* Zr4Ni2Ga5 (P2/m): r2SCAN cell volume per atom 17.2 Å^3/atom
* C₁₆H₁₅FN₄O (P1̄): r2SCAN+rVV10 cell volume per atom 8.8 Å^3/atom
* KNa2AgO2 (Pnnm): r2SCAN cell volume per atom 17.9 Å^3/atom
* Sc₄CuZnGa₂ (R3̄m): r2SCAN cell volume per atom 18.2 Å^3/atom
* NaTl₂NbSe₄ (I4̄): r2SCAN+rVV10 cell volume per atom 31.6 Å^3/atom
* La₈CuGa₂ (C2/m): r2SCAN cell volume per atom 30.3 Å^3/atom
* Tl₃SCl (C2/m): r2SCAN+rVV10 cell volume per atom 29.8 Å^3/atom
* Ag5Br5Cl2 (P-1): r2SCAN+rVV10 cell volume per atom 24.4 Å^3/atom
* SrPd3P2 (C2/m): r2SCAN cell volume per atom 17.4 Å^3/atom
* Ti₅V(PO₄)₆ (P1): r2SCAN+U cell volume per atom 12.2 Å^3/atom
* Sn₂Sb₂Te₅ (P3̄m1): r2SCAN+rVV10 cell volume per atom 32.6 Å^3/atom
* Cs₂Sr₂BiAs (P4mm): r2SCAN+rVV10 cell volume per atom 44.7 Å^3/atom
* BaSr₂In₂O₆ (I4mm): r2SCAN cell volume per atom 16.2 Å^3/atom
* Ac₅Np₂S₁₂ (C2/m): r2SCAN+rVV10 cell volume per atom 29.5 Å^3/atom
* CaY3Rh4 (P4/mmm): r2SCAN cell volume per atom 19.8 Å^3/atom
* Rb₂PbCuF₆ (I4/m): r2SCAN cell volume per atom 17.2 Å^3/atom
* NdMgGa (P-62m): r2SCAN cell volume per atom 24.2 Å^3/atom [experimental value: volume 24.05 Å³/atom (diffraction)]
* RbAsH2 (Pmmn): r2SCAN cell volume per atom 24.5 Å^3/atom
* K₂NbH₆ (P6̄2m): r2SCAN cell volume per atom 12.1 Å^3/atom
* Ni₁₃Pd₂ (P1̄): r2SCAN cell volume per atom 11.3 Å^3/atom
* Y2OS (P4/nmm): r2SCAN cell volume per atom 20.6 Å^3/atom
* Hf₂Zr₃Zn₃ (Immm): r2SCAN cell volume per atom 19.5 Å^3/atom
* HgMn(SeO₄)₂ (C2/m): r2SCAN+U cell volume per atom 14.5 Å^3/atom
* UCoGe (Pnma): r2SCAN cell volume per atom 17.6 Å^3/atom